First-principles data

compound & symmetry & case & theory & result & expt. \\
\hline
ZrSe2 (zirconium selenide) & P21/c & - & r²SCAN & unit-cell parameter a 6.452 angstrom; lattice parameter b 6.721 angstrom; unit-cell edge length c 6.678 angstrom; lattice parameter β (conventional cell) 99.28 degrees & - \\
ordered W0.5Mo0.5Se2 & Pmma & I_Se defect (next to 2 Mo and 1 W), 1/16 substitution & PBE+D3(BJ) & unit-cell parameter a 12.88 angstrom; lattice parameter b 3.288 angstrom; unit-cell edge length c 5.695 angstrom; average nearest-neighbor distance at the 3-coordinate dopant site 2.762 angstrom; volume change per atom 1.424 % & - \\
HfNbAlC (hafnium niobium aluminum carbide) & P-3m1 & B_C defect (next to 6 Nb), 1/8 substitution & PBE & unit-cell parameter a 3.200 angstrom; unit-cell edge length c 14.19 angstrom; average nearest-neighbor distance at the 6-coordinate dopant site 2.239 angstrom; volume change per atom 0.565 % & - \\
ordered Sn0.5Ge0.25Si0.25 & P3m1 & Bi_Sn defect (next to 4 Sn), doped with 6.25% bismuth & r²SCAN & unit-cell parameter a 4.272 angstrom; unit-cell edge length c 14.26 angstrom; average nearest-neighbor distance at the 4-coordinate dopant site 2.880 angstrom; volume change per atom 0.884 % & - \\
TiNbC2 (titanium niobium carbide) & R-3m & N_C defect, 1/14 substitution & r²SCAN & unit-cell parameter a 3.116 angstrom; unit-cell edge length c 15.25 angstrom; average nearest-neighbor distance at the 6-coordinate dopant site 2.217 angstrom; volume change per atom -0.368 % & - \\
NbSiC2 & P3m1 & Mo_Nb defect (site 2 of 2), 1/8 substitution & r²SCAN & unit-cell parameter a 3.194 angstrom; unit-cell edge length c 10.99 angstrom; average nearest-neighbor distance at the 4-coordinate dopant site 2.016 angstrom; volume change per atom -0.864 % & - \\
ZnO (zinc oxide) & - & N_O defect, 1/18 substitution & PBEsol & unit-cell parameter a 3.224 angstrom; unit-cell edge length c 5.235 angstrom; average nearest-neighbor distance at the 4-coordinate dopant site 1.926 angstrom; volume change per atom -0.058 % & - \\
MnP-type PdGe & Pnma & - & PBEsol & unit-cell parameter a 5.717 angstrom; lattice parameter b 3.568 angstrom; unit-cell edge length c 6.205 angstrom; ρ_calc 9.396 g/cm3; average distance from each atom to its closest neighbor 2.484 angstrom; shortest interatomic contact 2.484 angstrom & a = 5.782, b = 3.481, c = 6.259 Å (on the paper's own axes) \\